Computed values

Task: estimate the a Pourbaix diagram (r2SCAN, with tabulated energies of ions and oxides) result for aluminum molybdenum rhenium oxide (AlMoReO8) (#2) (pH: 7).
Answer: Pourbaix decomposition energy at pH 7 and 1.23 V 0.13 eV/atom, atomic fraction lost to dissolution or gas evolution at pH 7 and 1.23 V (excluding O and H) 67 % and volume of O-bearing solid corrosion products normalized to the volume of material consumed (pH 7, 1.23 V) 0.3

Task: estimate the a Pourbaix diagram (r2SCAN, with tabulated energies of ions and oxides) result for strontium bismuth gallium oxide (Sr2BiGaO6) (#14) (pH: 7).
Answer: Pourbaix decomposition energy at pH 7 and 1.23 V 0.27 eV/atom, atomic fraction lost to dissolution or gas evolution at pH 7 and 1.23 V (excluding O and H) 50 % and volume of O-bearing solid corrosion products normalized to the volume of material consumed (pH 7, 1.23 V) 0.5

Q: What does a Pourbaix diagram (r2SCAN, with tabulated energies of ions and oxides) give for ruthenium aluminum silicide (Ru4AlSi3) (#139) (pH: 7)?
A: The Pourbaix decomposition energy at pH 7 and 1.23 V is 5.01 eV/atom, the atomic fraction lost to dissolution or gas evolution at pH 7 and 1.23 V (excluding O and H) is 25 % and the volume of O-bearing solid corrosion products normalized to the volume of material consumed (pH 7, 1.23 V) is 2.1.

Task: estimate the a Pourbaix diagram (r2SCAN, with tabulated energies of ions and oxides) result for InTiAsO6 (P312) (pH: 7).
Answer: Pourbaix decomposition energy at pH 7 and 1.23 V 0.07 eV/atom, atomic fraction lost to dissolution or gas evolution at pH 7 and 1.23 V (excluding O and H) 0.0 % and volume of O-bearing solid corrosion products normalized to the volume of material consumed (pH 7, 1.23 V) 1.7

Q: What does a Pourbaix diagram (r2SCAN, with tabulated energies of ions and oxides) give for LiZn2GaO4 (Pc) (pH: 7)?
A: The Pourbaix decomposition energy at pH 7 and 1.23 V is 0.14 eV/atom, the atomic fraction lost to dissolution or gas evolution at pH 7 and 1.23 V (excluding O and H) is 62 % and the volume of O-bearing solid corrosion products normalized to the volume of material consumed (pH 7, 1.23 V) is 0.4.

Q: What does a Pourbaix diagram (r2SCAN+rVV10, with tabulated energies of ions and oxides) give for Ca2BiI (R-3m) (pH: 7)?
A: The Pourbaix decomposition energy at pH 7 and 1.23 V is 3.41 eV/atom, the atomic fraction lost to dissolution or gas evolution at pH 7 and 1.23 V (excluding O and H) is 50 % and the volume of O-bearing solid corrosion products normalized to the volume of material consumed (pH 7, 1.23 V) is 0.6.

Q: What does a Pourbaix diagram (r2SCAN, with tabulated energies of ions and oxides) give for Hf2Ti5Al13 intermetallic (#47) (pH: 7)?
A: The Pourbaix decomposition energy at pH 7 and 1.23 V is 8.33 eV/atom, the atomic fraction lost to dissolution or gas evolution at pH 7 and 1.23 V (excluding O and H) is 0.0 % and the volume of O-bearing solid corrosion products normalized to the volume of material consumed (pH 7, 1.23 V) is 2.6.